First-principles data

Calculations on N2NbTi [R-3m] with PW91 yield a mean atomic volume of 10 Å³/atom.
With MACE-MPA-0+D3(BJ) (machine-learned potential), we obtain for Ge4NiPtRu2 [Pm] (-0.8% biaxial strain in the (001) plane) a mean atomic volume of 15 Å³/atom.
Calculations on AgMn3Fe2O8 [R3m] (at 3 GPa) with SevenNet-0 (machine-learned potential) (remark: doubtful: it relaxed to a cell whose proportions differ from the given one's by over 8%) yield a mean atomic volume of 11 Å³/atom.
With DFT-PBE, we obtain for cubic scandium(III) nitride a mean atomic volume of 12 Å³/atom. Experiment gives it a volume of 11.39 Å³/atom (diffraction).
With SevenNet-l3i5 (machine-learned potential), we obtain for BNb4PTe2 [P-3m1] a mean atomic volume of 18 Å³/atom.
Calculations on RuCuAl2 [Amm2] (-2% biaxial strain in the (001) plane) with DFT-PBEsol yield a mean atomic volume of 13 Å³/atom.
With DFT (LDA), we obtain for InSb-IV [Cmcm] a mean atomic volume of 27 Å³/atom. Measurements on InSb (F-43m) find a volume of 33.85 Å³/atom (diffraction).
Calculations on AsEuFe2P [I4mm] with DFT-PBE yield a mean atomic volume of 16 Å³/atom.
Calculations on Al2LaO6Sc [I-42m] with DFT-PBE yield a mean atomic volume of 10 Å³/atom.
With DFT (r2SCAN), we obtain for BrMg2Sb [R-3m] a mean atomic volume of 27 Å³/atom.
With DFT-PBE, we obtain for InGa2Al3N6 [P3m1] (-2.4% biaxial strain in the (10-10) plane) a mean atomic volume of 11 Å³/atom.
Calculations on SnGe [P63mc] (at 6 GPa) with revPBE yield a mean atomic volume of 28 Å³/atom.
Calculations on AuCdSb [F-43m] (+2.4% uniaxial strain along [001]) with DFT-PBE yield a mean atomic volume of 25 Å³/atom.
With DFT-PBEsol, we obtain for AlCNi3 [Pm-3m] a mean atomic volume of 10 Å³/atom.
With rigid-ion Morse (force field), we obtain for magnesium ferrite [I41/amd] (+1.6% biaxial strain in the (100) plane) a mean atomic volume of 11 Å³/atom. Measurements on unstrained MgFe2O4 (P4122) find a volume of 9.98 Å³/atom (diffraction).
Calculations on NaLiAs2F12 [R-3m] with DFT-PBE yield a mean atomic volume of 16 Å³/atom.
With SevenNet-l3i5 (machine-learned potential), we obtain for VFe2Sn [I4/mmm] (remark: doubtful) a mean atomic volume of 13 Å³/atom. In the lab, VFe2Sn (Fm-3m) shows a volume of 13.23 Å³/atom (diffraction).
Calculations on MoSi6W2 [C222] (+2.4% biaxial strain in the (001) plane) with DFT-PBE yield a mean atomic volume of 14 Å³/atom.
With DFT-PBEsol, we obtain for N5Nb2TaTi2 [C2/m] (+2% biaxial strain in the (010) plane) a mean atomic volume of 10 Å³/atom.
With DFT (r2SCAN), we obtain for ZrTi3Si3Ge [Pm] (+2.4% biaxial strain in the (001) plane) a mean atomic volume of 16 Å³/atom.
With PBE+D3(BJ), we obtain for S4SnTi [P3m1] (at 2 GPa) a mean atomic volume of 20 Å³/atom.
With PET-OMat-S (machine-learned potential), we obtain for CoHfNiSi2 [I-4m2] a mean atomic volume of 13 Å³/atom.
With PET-OMAD-S (machine-learned potential), we obtain for N4RuZr3 [P-6m2] a mean atomic volume of 11 Å³/atom.
Calculations on Li2NbO6Ta [R3] with MACE-MPA-0+D3(BJ) (machine-learned potential) yield a mean atomic volume of 11 Å³/atom.
With WC, we obtain for ordered Hf0.5Zr0.5Se2 [P-4m2] (at 1 GPa) a mean atomic volume of 23 Å³/atom.
With PET-MAD-S 1.6 (machine-learned potential), we obtain for Zn2Pb2As3P [R3m] a mean atomic volume of 26 Å³/atom.
Calculations on MnMo [Pm-3m] with revTPSS yield a mean atomic volume of 13 Å³/atom.
Calculations on GeSSnTe [P4/mmm] with DFT (r2SCAN) yield a mean atomic volume of 26 Å³/atom.
With DFT-PBE, we obtain for AsMnNa [P4/nmm] (remark: not the ground state) a mean atomic volume of 18 Å³/atom. In the lab, AsMnNa (P4/nmm) shows a volume of 20.87 Å³/atom (diffraction).
Calculations on GaNi3Zn2 [P4/mmm] with DFT-PBEsol yield a mean atomic volume of 12 Å³/atom.
With DFT-PBEsol, we obtain for ScIn3Al2N6 [Cm] a mean atomic volume of 13 Å³/atom.
With DFT (r2SCAN), we obtain for cubic Laves phase Au2Pb (-2% biaxial strain in the (001) plane) a mean atomic volume of 21 Å³/atom. As measured, unstrained Au2Pb (Fd-3m) has a volume of 20.75 Å³/atom (diffraction).